Simulation summary

Formula & Symmetry & Case & Functional & Remark & Result & expt. \\
\hline
In₃STe₂ & P3̄m1 & - & RPBE+D3 & - & density of states within about 0.2 eV of the Fermi energy 0.434 states/eV per atom & - \\
germanium selenide & - & atomically thin sheet, biaxially strained in plane by +3% & DFT (PBE) & without LO-TO splitting & highest Γ-point phonon frequency 235 cm-1 & - \\
Li2MgPb & P63/mmc & -2.4% biaxial strain in the (10-10) plane & r2SCAN meta-GGA & - & volume per atom 21.8 Å^3/atom & unstrained Li2MgPb (Fm-3m): volume 19.49 Å³/atom (diffraction) \\
In5GaN6 & P3m1 & -3% uniaxial strain along [11-20], other dimensions held & r2SCAN meta-GGA & - & theoretical minimum direct energy gap 0.163 eV & - \\